DFT results

formula	space group	functional	remark	volume [Å³/atom]	measured
rock salt vanadium(IV) carbide	Fm3̄m	GFN1-xTB (tight binding)	-	8.8	volume = 9.14 Å³/atom (diffraction)
CO₂ (carbon dioxide)	P4₂/mnm	PET-OMAD-S (machine-learned potential)	doubtful: it relaxed to a cell whose proportions differ from the given one's by over 8%	10.4	CO2 (Pa-3): volume = 14.82 Å³/atom (150 K, diffraction)